Crystal	Symmetry	System	Method	Remark	Result	expt.
Ag₂Ti₃	I4/mmm	-	PET-OMat-S (machine-learned potential)	-	volume 17.2 Å³ per atom	-
ordered Si₀.₅Sn₀.₅	P3m1	-	r2SCAN	-	elastic constant C33 137.7 GPa; elastic constant C44 35.03 GPa; Poisson's ratio (Hill average) 0.230; Vickers hardness (empirical estimate) 6.303 GPa; longitudinal speed of sound in a polycrystal 5.150 km/s; transverse speed of sound in a polycrystal 3.050 km/s	-
BaMoO₆P	P3̄1c	keeping the BaMoAsO₆ lattice	HSE06	-	theoretical band gap 2.37 eV	-
Cl₆GaRu	R3̄	-	HSE06	-	bulk modulus 43 GPa	-
Hf₂S₄Se₂Sn	P3m1	-0.75% (0001) biaxial strain	r²SCAN+D3(BJ)	-	lattice constant a 3.652 Å; lattice constant c 18.09 Å; density 6.052 g/cm³; mean distance to the nearest neighbour 2.571 Å; shortest distance from Se to its first shell of neighbours 2.656 Å; longest distance from Se to its first shell of neighbours 2.661 Å	-
CH₈N₄O₄S	P1̄	-	HSE06+BSE	-	binding energy of the lowest direct exciton 1.699 eV; energy of the lowest bright exciton 5.374 eV; refractive index at 589 nm with excitons 1.659	-
GaAlN2	Cm	-	r2SCAN	-	volume 10.9 Å³ per atom	-
Mg₅MnS₆	C2/m	-	revTPSS	-	theoretical band gap 1.49 eV	-
In₅NiY	P4/mmm	-	PBEsol	-	density of states within about 0.2 eV of the Fermi level 0.453 states/eV per atom	-
Ti4CrN4	I4/m	-	PBEsol	-	theoretical band gap 0.00 eV	-
C₄H₄N₆S₂	C2/c	-	vdW-DF2	-	volume 12.2 Å³ per atom	volume 11.82 Å³/atom (293 K, diffraction)
STe2	Fmm2	-	PBEsol+D3(BJ)	doubtful: it includes the strain energy of another functional's geometry	energy of formation 0.15 eV per atom	-
PdCoCu4	Pmmm	-	WC	-	net moment 0.27 μB per atom	-
B₂Ga₂N₅Sc	R3m	keeping the Ga₂AlB₂N₅ lattice	r2SCAN	-	onset of strong absorption (10 per μm) 3.961 eV; reflectance at 589 nm 18.07 %; refractive index at 589 nm 2.478; extinction coefficient at 589 nm 0.000; refractive index at 193 nm 2.669; extinction coefficient at 193 nm 0.864	-
AlCaCu₅Ga	Cmcm	-	r2SCAN	-	density of states within about 0.4 eV of the Fermi level 0.299 states/eV per atom	-
C₂₉H₂₃OP	Cc	pressurized to 0.5 GPa	HSE06+D3(BJ)	-	theoretical band gap 4.44 eV	-